orthorhombic MoWTa$_{2}$S$_{8}$ [Pmm2, No. 25] (under biaxial strain of -1% in the (010) plane) was studied in r2SCAN+D3(BJ), where its volume per atom equals 18.4 Å3/atom.

FeMnNi2 [F-43m] was studied in DFT (PBEsol) (remark: not the ground state), where its volume per atom equals 11.1 Å3/atom.

rhombohedral Zn$_{5}$Mg$_{2}$S$_{6}$Se [R3m, No. 160] was studied in DFT (PBE), where its volume per atom equals 21.5 Å3/atom.

monoclinic ordered Ga$_{0.5}$Al$_{1.5}$O$_{3}$ [Pm, No. 6] was studied in DFT (PBEsol), where its volume per atom equals 13.9 Å3/atom.

hexagonal WZrSi [P$\bar{6}$2m, No. 189] was studied in r2SCAN meta-GGA, where its volume per atom equals 16.8 Å3/atom.

MgCu2-type Zn$_{2}$Zr was studied in RPBE, where its volume per atom equals 17.3 Å3/atom. Experimentally, it has a volume of 16.86 Å³/atom (diffraction).

CoSBr [Pmmn] was studied in rev-vdW-DF2, where its volume per atom equals 19.5 Å3/atom.

Within EAM (force field), monoclinic Ni$_{4}$PdCoFe$_{2}$ [C2/m, No. 12] (under uniaxial strain of -1.5% in the [010] direction) is found to have a volume per atom of 11.7 Å3/atom.

Sr2TiMoO6 [I4/m] (+2% biaxial strain in the (110) plane) was studied in r2SCAN meta-GGA (remark: doubtful), where its volume per atom equals 12.6 Å3/atom.

Ga-I was studied in PET-OMat-S (machine-learned potential), where its volume per atom equals 20.3 Å3/atom. Experiment gives it a volume of 19.47 Å³/atom (diffraction).

tetragonal Y$_{2}$MgGe$_{2}$ [P4/mbm, No. 127] (under biaxial strain of +3% in the (100) plane) was studied in DFT (PBEsol), where its volume per atom equals 22.6 Å3/atom.

Within MS2, rocksalt PbSe [Fm$\bar{3}$m, No. 225] is found to have a volume per atom of 28.7 Å3/atom. When PbSe (Fm-3m) is measured, the volume is 28.67 Å³/atom (298 K, diffraction).

tetragonal ScYGe [I4/mmm, No. 139] was studied in DFT (PBE), where its volume per atom equals 23.4 Å3/atom.

Within PET-MAD-S 1.6 (machine-learned potential), BaSrHfTiO6 [Cm] (+1% uniaxial strain along [001]) is found to have a volume per atom of 13.3 Å3/atom.

Within DFT (PBEsol), monoclinic Lu$_{2}$Si$_{2}$O$_{7}$ [C2/m, No. 12] is found to have a volume per atom of 12.5 Å3/atom. Experiment gives it a volume of 12.51 Å³/atom (293 K, diffraction).

Within SevenNet-0 (machine-learned potential), Nb2CN [Imm2] (+1.5% biaxial strain in the (001) plane) is found to have a volume per atom of 11.7 Å3/atom.